| Crystal | Space group | Case | Functional | Remark | Result | measured |
|---|---|---|---|---|---|---|
| CoAl2 | I4/mmm, tetragonal | - | DFT (r2SCAN) | - | average volume per atom 15 Å³/atom | - |
| TiGeSiO6 | P2 | -2% uniaxial strain along [010] | DFT (PBEsol) | - | average volume per atom 17 Å³/atom | - |
| Pd2AgCu | Fm-3m, cubic | - | DFT (PBE) | doubtful | near-Fermi-level density of states (DOS, window half-width ≈ 0.2 eV) 0.524 states/eV per atom | - |
| ordered Ta0.125Nb0.875N | Fmm2, orthorhombic | - | MACE-MPA-0 (machine-learned potential) | - | minimum optical phonon frequency ω_min at the Γ point (imaginary modes negative) 155.5 cm^-1 | - |
| CV2 | P-3m1, trigonal | - | DFT-LDA | doubtful: it includes the strain energy of another functional's geometry | formation enthalpy -0.5 eV atom⁻¹ | CV2 (phase not stated): formation enthalpy = -147.4 kJ/mol |
| Ga2AlPAs2 | P3m1 | -0.5% biaxial strain in the (0001) plane | GW (G₀W₀@PBE) | - | calculated lowest direct band-gap energy E_dir 1.565 eV | - |
| lanthanum disilicate (La2Si2O7) | P21/m, monoclinic | - | r2SCAN+D3(BJ)-ATM | - | average volume per atom 15 Å³/atom | La2Si2O7 (P-1): volume = 13.17 Å³/atom (diffraction) |
| Ge3Si3N8 | P-6 | -0.5% uniaxial strain along [0001] | HSE06@PBE | - | calculated band gap 4.8 eV | - |
| PbZnSe2 | P-6m2, hexagonal | - | rev-vdW-DF2 | - | formation enthalpy -0.4 eV atom⁻¹ | - |
| Te2SeO9 | P-3m1 | - | PET-OMat-S (machine-learned potential) | - | average volume per atom 13 Å³/atom | - |
| Ga4N3Cl3 | - | two-dimensional crystal, uniaxially strained by -2% along a shortest lattice vector | PBE+D3(BJ) | doubtful | valence band maximum below the vacuum level 6.4 eV | - |
| La2MnPtO6 | P21/c, monoclinic | - | PBE+U | - | average volume per atom 13 Å³/atom | - |
| α-quartz silica | P3121, trigonal | +2.4% equibiaxial strain in (0001) | PW91 | - | average volume per atom 13 Å³/atom | unstrained SiO2 (P3121): volume = 12.62 Å³/atom (diffraction) |
| TiWMo2S8 | P3m1, trigonal | - | DFT (PBE) | - | near-Fermi-level density of states (DOS, window half-width ≈ 0.4 eV) 0.131 states/eV per atom | - |
| ordered CdSe0.5Te0.5 | P3m1, trigonal | - | DFT-LDA | - | lattice parameter a 4.376 Å; lattice parameter c 7.169 Å; mass per unit volume 6.026 g/cm^3; average nearest-neighbour interatomic distance 2.642 Å | - |
| HgZnSSe | R3m, rhombohedral | -3.6% [0001] uniaxial strain | hybrid DFT (HSE06) | - | calculated band gap 1.0 eV | - |
| ordered KCl0.5Br0.5 | R-3m, rhombohedral | - | DFT (PBEsol) | - | static dielectric constant ε0 5 | - |
| La2GeSiO7 | Cm, monoclinic | - | DFT (r2SCAN) | - | formation enthalpy -3.1 eV atom⁻¹ | - |
| Cu3PBi | P-6m2, hexagonal | - | PBE+D3 | - | formation enthalpy 0.3 eV atom⁻¹ | - |
| FePt2Ni | Pmmm | - | revPBE | - | calculated band gap 0.0 eV | - |
| CoNi3Si8 | Imma, orthorhombic | - | rev-vdW-DF2 | doubtful | near-Fermi-level density of states (DOS, window half-width ≈ 0.4 eV) 0.176 states/eV per atom | - |
| MoMn | Cmmm, orthorhombic | - | DFT-LDA | - | average volume per atom 13 Å³/atom | - |
| 4H-germanium | P63/mmc, hexagonal | +3% equibiaxial strain in (0001) | GFN1-xTB (tight binding) | - | total energy per atom referenced to zero strain 17.48 meV atom⁻¹; average in-plane stress (tensile positive) 3.518 GPa | - |
| body-centered cubic niobium | - | - | DFT (PBE) | - | near-Fermi-level density of states (DOS, window half-width ≈ 0.2 eV) 1.540 states/eV per atom; average vF 5.520 10⁵ m/s | - |
| NaMg14Nb | P-6m2, hexagonal | +1.5% equibiaxial strain in (11-20) | DFT (PBEsol) | doubtful | total energy per atom referenced to zero strain 1.653 meV atom⁻¹ | - |
| copper tungstate (CuWO4) | P-1, triclinic | -1.5% equibiaxial strain in (010) | CHGNet 0.3.0+D3(BJ) (machine-learned potential) | - | total energy per atom referenced to zero strain 2.002 meV atom⁻¹; average in-plane stress (tensile positive) -2.096 GPa | - |
| MoReS2Te2 | - | two-dimensional crystal, uniaxially strained by +1.2% along a shortest lattice vector | DFT (PBEsol) | - | in-plane strain perpendicular to the loading direction -0.215 % | - |
| Pb3GeSSe2Te | - | two-dimensional crystal, uniaxially strained by +1.5% along a shortest lattice vector | DFT (PBEsol) | - | me* 0.13 m₀ | - |
| HfSn3Se8 | Pm-3m, cubic | - | PET-OMAD-S (machine-learned potential) | - | minimum optical phonon frequency ω_min at the Γ point (imaginary modes negative) -109.8 cm^-1 | - |
| CdMg3S3Te | P3m1 | +2% biaxial strain in the (0001) plane | HSE06@PBE | - | calculated band gap 1.9 eV | - |
| GePbC2 | P-6m2, hexagonal | - | rVV10 | without LO-TO splitting | highest Γ-point phonon frequency 737 cm^-1 | - |
| Fe2CoPd2Ni3 | C2/m, monoclinic | +1.6% equibiaxial strain in (010) | DFT (PBEsol) | - | longest Pd–neighbour distance in the first coordination sphere 2.589 Å | - |